According to DFT (PBEsol), YTeF (P63/mmc) has a hole mass (harmonic mean over directions) of 0.267 m_e.
According to r2SCAN meta-GGA, ordered Cd0.5Hg0.25Zn0.25Te (Pm) has a mean electron effective mass of 0.07 m_e.
At the PET-MAD-S 1.6 (machine-learned potential) level, ordered Ag2Sn0.5Si0.5S3 (Cm) (sheared by +3% between the [100] and [010] axes) shows an energy relative to the unstrained cell of 0.696 meV/atom and a shear stress of 0.344 GPa.
According to mBEEF, Mg4MnSTe4 (I-4) (remark: doubtful) has a mean electron effective mass of 1.84 m_e.
According to DFT (PBEsol), MoSn3S6Se2 (C2/m) has a density of states within about 0.4 eV of the Fermi level of 0.511 states/eV per atom.
According to HSEsol, LuVPO (Pmma) (-1% (100) biaxial strain) has a net magnetic moment of 0.00 μB/atom.
According to PBEsol+DMFT, ZrIr2Co (P4/mmm) has a calculated band gap of 0.00 eV.
At the r²SCAN+SOC level, V3Sb2 (R-3m) (remark: doubtful: it includes the strain energy of another functional's geometry) shows a formation energy of -0.21 eV/atom.
At the DFT (PBEsol) level, CsCdIrCl6 (P312) shows a static dielectric constant of 5.8.
According to HSE06 hybrid DFT, Sc2ZrNiCu2Al3 (Amm2) (+0.75% (100) biaxial strain) has a density of states within about 0.2 eV of the Fermi level of 0.364 states/eV per atom, an energy relative to the unstrained cell of 0.360 meV/atom and a mean in-plane stress, positive in tension of 0.869 GPa.
According to CAM-B3LYP, alpha-Sn2P2O7 (P2_1/c) has a calculated band gap of 7.59 eV.
According to DFT-LDA, KNp2Te6 (Immm) (+3% biaxial strain in the (001) plane) has a density of states within about 0.2 eV of the Fermi level of 2.375 states/eV per atom and a spin polarisation near the Fermi level of 92.34 %.
At the HSE06 hybrid DFT level, CoAg (R-3m) shows a calculated band gap of 0.00 eV.
According to GFN1-xTB (tight binding), TaW7 (Cmmm) has a volume of 16.6 Å³/atom.
At the N12 level, ZnInPSe (R3m) shows a calculated band gap of 1.07 eV.
At the DFT (PBEsol) level, Y3PbC (Pm-3m) (+0.8% (110) biaxial strain) shows a volume of 23.2 Å³/atom.
At the DFT-LDA level, TiPtGa (P6_3/mmc) (remark: doubtful: it includes the strain energy of another functional's geometry) shows a formation energy of -0.86 eV/atom.
At the DFT (PBEsol) level, TaRh (P4/mmm) shows an elastic Debye temperature of 332.0 K.
At the rVV10 level, C4H9NO4Se (Pc) shows a volume of 9.8 Å³/atom.
According to vdW-DF2, SnTiSe4 (P-42c) (on the lattice of SnGeSe4) has a density of states within about 0.4 eV of the Fermi level of 0.241 states/eV per atom.
According to rev-vdW-DF2, GePbC (P-3m1) has a volume of 20.8 Å³/atom.
At the r2SCAN meta-GGA level, LaCuAg3Si2 (Amm2) (+3% biaxial strain parallel to (001), zero out-of-plane strain) shows a density of states within about 0.2 eV of the Fermi level of 0.345 states/eV per atom and a mean in-plane stress, positive in tension of 5.541 GPa.
According to rigid-ion Morse (force field), NaCl-type SrO has a shear modulus (Hill average) of 41.56 GPa, a Young's modulus (Hill average) of 105.5 GPa, an elastic constant C11 of 171.5 GPa, an elastic constant C12 of 28.42 GPa, an elastic constant C44 of 28.41 GPa and a Poisson's ratio (Hill average) of 0.269. In experiments on it, the shear modulus is 59.1 GPa (rock salt, single crystal, 298 K, Hill average from single-crystal constants, ultrasonic pulse), the Young's modulus is 143 GPa (cubic, polycrystal, 293 K), the C11 is 170 GPa (298 K), the C12 is 46 GPa (rocksalt), the C44 is 59 GPa (rock salt, single crystal) and the Poisson's ratio is 0.235 (isotropic average of measured elastic constants).
At the PBEsol+D3 level, K4NaLiB2P4 (Cm) shows a mean electron effective mass of 0.88 m_e.
At the mBJ level, C7H10O5 (P2_1) (at 0.5 gigapascals) shows a calculated band gap of 6.48 eV.
At the DFT (PBEsol) level, NiAgB2F8 (P-3m1) (remark: doubtful: the average over energy may be far from the value at the Fermi level itself, and can even change the other way) shows a density of states within about 0.4 eV of the Fermi level of 0.281 states/eV per atom.
At the HSE06 hybrid DFT level, ordered In0.5Ga0.5P0.5As0.5 (Pmm2) (-0.8% (001) biaxial strain) shows a volume of 24.0 Å³/atom.
At the HSE06 hybrid DFT level, Bi2Ge2O7 (Fd-3m) (-1.2% uniaxial strain along [001]) shows a calculated smallest direct gap of 4.437 eV, a hole mass (harmonic mean over directions) of 2.310 m_e, an energy relative to the unstrained cell of 1.427 meV/atom and a uniaxial stress, positive in tension of -2.988 GPa.
At the HSE03 level, Nb3Ga2 (P4/mbm) (constrained to the Hf3Ga2 lattice) shows a density of states within about 0.2 eV of the Fermi level of 0.413 states/eV per atom.
According to MS-PBEl, Pd3In2Sn3 (R-3m) (at 5 gigapascals) has a density of states within about 0.2 eV of the Fermi level of 0.347 states/eV per atom.
At the DFT (PBEsol) level, Mn3In2Si (Cmmm) (remark: doubtful: the cells may differ in a second way, such as a distortion that only some of them made, so their differences needn't come from the stated change) shows a net magnetic moment of 1.31 μB/atom.
At the r2SCAN meta-GGA level, BaRhO6I (P312) (remark: doubtful: two programs disagree under PBEsol) shows a volume of 15.3 Å³/atom.